GGA-PBE run on zinc-blende aluminum phosphide finished: average volume per atom = 20.9 Å3/atom
GGA-PBE run on Cu₃AgO₂ (space group R-3m, no. 166) finished: average volume per atom = 14.7 Å3/atom
PET-OMat-S (machine-learned potential) run on WMn (space group Cmmm, no. 65) finished: average volume per atom = 13.9 Å3/atom
PET-OMat-S (machine-learned potential) run on MnCoAs (space group Pmm2) finished: average volume per atom = 13.2 Å3/atom
MACE-MPA-0+D3(BJ) (machine-learned potential) run on beta-indium monoselenide finished: average volume per atom = 30.4 Å3/atom
GGA-PBEsol run on tetragonal tungsten disilicide (space group I4/mmm, no. 139) finished: average volume per atom = 13.4 Å3/atom [measured: volume 13.48 Å³/atom (diffraction)]
RPBE run on cubic lead titanate finished: average volume per atom = 12.8 Å3/atom [measured: PbTiO3 (P4mm): volume 12.63 Å³/atom (diffraction)]
GGA-PBE run on TaAl (space group R-3m) finished: average volume per atom = 17.3 Å3/atom
vdW-DF2 run on cadmium hafnate (space group R3c, no. 161) finished: average volume per atom = 13.7 Å3/atom
PET-MAD-S 1.6 (machine-learned potential) run on Ga₃Al₃Sb₃BiAs₂ (space group Cm, no. 8) finished: average volume per atom = 27.3 Å3/atom
PET-MAD-S 1.6 (machine-learned potential) run on In2Ga3AlAs6 (space group Cm) finished: average volume per atom = 24.6 Å3/atom
MACE-MPA-0 (machine-learned potential) run on ordered GeTe₀.₅Se₀.₅ (space group Pm, no. 6) finished: average volume per atom = 26.2 Å3/atom
PET-MAD-S 1.6 (machine-learned potential) run on Hg₂ZnTe₃ (space group Cc, no. 9) finished: average volume per atom = 32.9 Å3/atom
LDA run on ordered NaCl₀.₅Br₀.₅ (space group R-3m, no. 166) finished: average volume per atom = 22.3 Å3/atom
CHGNet 0.3.0 (machine-learned potential) run on indium vanadate-III finished: average volume per atom = 14.4 Å3/atom [measured: volume 13.53 Å³/atom (diffraction)]
RPBE run on SrPbTi₂O₆ (space group Fm-3m, no. 225) finished: average volume per atom = 12.7 Å3/atom